Within G₀W₀@r²SCAN, cubic tricalcium dinitride is found to have a smallest direct quasiparticle gap from G0W0 on top of r2SCAN of 2.24 eV and a direct QP gap minus fundamental QP gap (G_0W_0 from r2SCAN) of 0.05 eV. In the lab, Ca3N2 (Ia-3) shows a band gap of 1.55 eV (α, anti-bixbyite).
WSc₂B₆ in R3̄m, no. 166 was studied in DFT (PBE), where its E_f equals -0.82 eV atom⁻¹.
TlVO₃ (thallium(I) metavanadate) in Pbcm, no. 57 was studied in r²SCAN+rVV10, where its K0 equals 41 GPa.
MgS in F-43m was studied in HSE06 hybrid DFT, where its computed minimum direct band gap equals 4.53 eV, its mass per unit volume equals 2.06 g/cc and its energy above the lowest-energy combination of other phases equals 22 meV per atom. Measurements on MgS (NaCl type, Fm-3m) find a density of 2.66 g/cm³.
Pt₂LiSi in I4/mmm, no. 139 (spin-restricted) was studied in r2SCAN meta-GGA, where its atomic volume equals 13.0 Å^3/atom.
Within r2SCAN meta-GGA, ThRhIrZn in P4/nmm is found to have an atomic volume of 18.4 Å^3/atom.
Au₄Li₂S₃ in I4̄2m, no. 121 was studied in r2SCAN meta-GGA, where its mass per unit volume equals 8.13 g/cc, its energy above the lowest-energy combination of other phases equals 8 meV per atom and its atomization energy per atom equals 3.44 eV atom⁻¹.
LaTaO₄ (lanthanum orthotantalate) in C2/c, no. 15 was studied in HSE06 hybrid DFT, where its computed minimum direct band gap equals 5.89 eV, its mass per unit volume equals 7.72 g/cc and its energy above the lowest-energy combination of other phases equals -49 meV per atom.
SrRbI₃ in R3c, no. 161 was studied in HSE06 hybrid DFT, where its computed minimum direct band gap equals 5.00 eV.
Ni₂Ta₃SiC in Fd3̄m, no. 227 (temperature: 1600) was studied in PET-MAD, by classical dynamics at 300 K, where its linear CTE at 300 K (MD, universal potential) equals 8.2 ppm/K.
GeAs (germanium monoarsenide) in P3m1, no. 156 was studied in HSE06 hybrid DFT, where its computed band-gap energy equals 0.00 eV. In experiments on GeAs (monoclinic layered, C2/m), the band gap is 0.8 eV (single crystal, 77 K, scanning tunnelling spectroscopy).
Within r2SCAN meta-GGA, Pd₃Fe in I4/mmm, no. 139 is found to have a highest magnetic moment on any atom of 3.52 μ_B, a spontaneous magnetization of 0.85 T, a magnitude of the spin polarization at the Fermi level of 33 % and an energy gain of the FM state over the most stable alternative spin configuration of 124 meV per magnetic atom. In the lab, Pd3Fe (Cu3Au type, Pm-3m) shows an ordered moment of 2.7 μB (for Fe) and a saturation moment per atom of 1.1 μB (atomically ordered, low temperature).
Within r2SCAN meta-GGA, WZrK₂N₄ in I4̄, no. 82 is found to have a mass per unit volume of 4.56 g/cc, an energy above the lowest-energy combination of other phases of -12 meV per atom and an atomization energy per atom of 5.30 eV atom⁻¹.
ZnHgGeSe₄ in I4̄, no. 82 was studied in r²SCAN+rVV10, where its rigidity modulus equals 19 GPa and its modulus of elasticity in tension equals 51 GPa.
Within r2SCAN meta-GGA, Mn₄NaP₃ in P4/mmm, no. 123 is found to have a mass per unit volume of 3.76 g/cc, an energy above the lowest-energy combination of other phases of 46 meV per atom and an atomization energy per atom of 3.59 eV atom⁻¹.
TaNiS₂ in Pnma, no. 62 (spin-restricted) was studied in r2SCAN meta-GGA, where its E_f equals -0.88 eV atom⁻¹.